Computed values

cesium rubidium thallium chloride (Cs₃RbTl₂Cl₁₀) (#25) by optB88-vdW (remark: doubtful) -> hole eff. mass (directional harmonic avg.) 2.291 m0
lead tin oxide (Pb₃SnO) (#221) by DFT (PBEsol) -> E_form -0.3 eV per atom
vanadium platinum nitride (V₃PtN) (#12), (1 1 0) facet, d_slab = 10.6 Å by hybrid DFT (HSE06) -> mean density of states in a window of roughly ±0.2 eV centred on E_F 0.441 states/eV per atom
V2Mo2Ge3Si5 (Amm2), Zr substituting for V (next to 3 Ge and 7 Si), 1 in 6 by DFT (r2SCAN) -> substitution energy 0.5 eV
titanium iridium germanide (TiIrGe) (#187) by DFT (PBEsol) -> mean density of states in a window of roughly ±0.4 eV centred on E_F 0.648 states/eV per atom, Voigt–Reuss–Hill shear modulus 87.73 GPa, E_VRH 231.3 GPa, stiffness matrix element C11 395.6 GPa, stiffness matrix element C12 233.6 GPa, stiffness matrix element C13 76.61 GPa
CoGa₂Al₆ intermetallic (#71), (0 0 1) facet, d_slab = 6.2 Å by DFT (PBEsol) -> work function 4.4 eV
L10 VRh by rev-vdW-DF2 -> mean density of states in a window of roughly ±0.2 eV centred on E_F 1.095 states/eV per atom, mean carrier speed at the Fermi energy 4.407 10⁵ m/s
Sb₂AsS₂ (#12), two-dimensional structure, 2L by r²SCAN+D3(BJ) -> calculated smallest direct gap 1.130 eV
Sc₂RhGa₈ intermetallic (#123), neutral Sc vacancy, supercell size: 33 atoms, reference: pure elements by DFT (r2SCAN) -> ΔE_f 2.5 eV
BaAg₂SiSTe₃ (#1), Bi at the Te position (site 3 of 3), 16.7% Bi doping by rSCAN -> total magnetic moment per cell 0.926 μ_B, highest spin moment of any atom 0.194 μ_B
ThCr2Si2-type BaCu₂S₂ by DFT (r2SCAN) -> unit-cell edge length a 3.888 Å, cell length c 12.63 Å; vs expt.: a = 3.91 Å
CaPd2Ag4 (I4/mmm) by optB88-vdW -> mean density of states in a window of roughly ±0.4 eV centred on E_F 0.343 states/eV per atom